r2SCAN+rVV10 run on RuIr3In4 (Im-3m) finished: shear modulus = 84 GPa, Young's modulus = 222 GPa
r2SCAN+rVV10 run on Zn2SiSe4 (I-4) finished: shear modulus = 29 GPa, Young's modulus = 74 GPa
r2SCAN+rVV10 run on RbK2Au3P2 (R-3m) finished: shear modulus = 12 GPa, Young's modulus = 33 GPa
r2SCAN+U+rVV10 run on CrMoF6 (R-3) finished: shear modulus = 32 GPa, Young's modulus = 77 GPa
r2SCAN meta-GGA run on ZrZn (Pm-3m) finished: shear modulus = 53 GPa, Young's modulus = 137 GPa
r2SCAN meta-GGA run on AlBO3 (aluminum orthoborate) (Cmcm) finished: shear modulus = 108 GPa, Young's modulus = 274 GPa
r2SCAN meta-GGA run on In6IrO12 (R-3) finished: shear modulus = 63 GPa, Young's modulus = 169 GPa
r2SCAN meta-GGA run on Ba2SiSb2As2 (Fdd2) finished: shear modulus = 19 GPa, Young's modulus = 49 GPa
r2SCAN meta-GGA run on TiV2B4 (Immm) finished: shear modulus = 252 GPa, Young's modulus = 580 GPa
r2SCAN meta-GGA run on PbLa4Ti4O15 (P-3c1) finished: shear modulus = 80 GPa, Young's modulus = 207 GPa
r2SCAN+U run on CaCo6O12 (P-1) finished: shear modulus = 48 GPa, Young's modulus = 120 GPa
r2SCAN+U run on NaAgCo2O4 (P-3m1) finished: shear modulus = 68 GPa, Young's modulus = 181 GPa
r2SCAN meta-GGA run on Ti3SiC2 (P63/mmc) finished: shear modulus = 149 GPa, Young's modulus = 356 GPa; vs expt.: shear modulus 143.8 GPa, Young's modulus 310 GPa (ceramic)
r2SCAN+rVV10 run on Ba2Sn (Pnma) finished: shear modulus = 12 GPa, Young's modulus = 30 GPa
r2SCAN+rVV10 run on BiScTe (P4/nmm) finished: shear modulus = 31 GPa, Young's modulus = 77 GPa
r2SCAN+U run on Ga2AlV3O12 (C2/m) finished: shear modulus = 71 GPa, Young's modulus = 187 GPa
r2SCAN+U run on CuNi4O5 (C2/m) finished: shear modulus = 89 GPa, Young's modulus = 233 GPa
r2SCAN+rVV10 run on TlBiS2 (thallium bismuth sulfide) (R-3m) finished: shear modulus = 25 GPa, Young's modulus = 64 GPa
r2SCAN meta-GGA run on Co2Mn7N9 (C2/m) finished: shear modulus = 133 GPa, Young's modulus = 336 GPa
r2SCAN meta-GGA run on TiWC2 (P6_3/mmc) finished: shear modulus = 233 GPa, Young's modulus = 566 GPa
r2SCAN meta-GGA run on YCrWO6 (P312) finished: shear modulus = 74 GPa, Young's modulus = 193 GPa
r2SCAN meta-GGA run on ScAl4C4 (P-3m1) finished: shear modulus = 93 GPa, Young's modulus = 236 GPa
r2SCAN meta-GGA run on La3Lu5Pd4 (Pmm2) finished: shear modulus = 21 GPa, Young's modulus = 55 GPa
r2SCAN meta-GGA run on Ir7Al (Fm-3m) finished: shear modulus = 201 GPa, Young's modulus = 505 GPa
r2SCAN+rVV10 run on Bi8Sb (P-3m1) finished: shear modulus = 19 GPa, Young's modulus = 51 GPa
r2SCAN+rVV10 run on Li4CdP2 (Cc) finished: shear modulus = 39 GPa, Young's modulus = 93 GPa
r2SCAN+U run on BaCr2VO6 (Cmcm) finished: shear modulus = 51 GPa, Young's modulus = 132 GPa
r2SCAN meta-GGA run on SrPt2Si (R-3m) finished: shear modulus = 29 GPa, Young's modulus = 80 GPa
r2SCAN meta-GGA run on TaWNi2B2 (P2_1/m) finished: shear modulus = 183 GPa, Young's modulus = 460 GPa
r2SCAN+U run on CuSnF6 (P-1) finished: shear modulus = 19 GPa, Young's modulus = 47 GPa
r2SCAN meta-GGA run on FeNiB2 (Pmn2_1) finished: shear modulus = 143 GPa, Young's modulus = 359 GPa
r2SCAN+rVV10 run on CdGa2SiAs4 (I-42m) finished: shear modulus = 41 GPa, Young's modulus = 103 GPa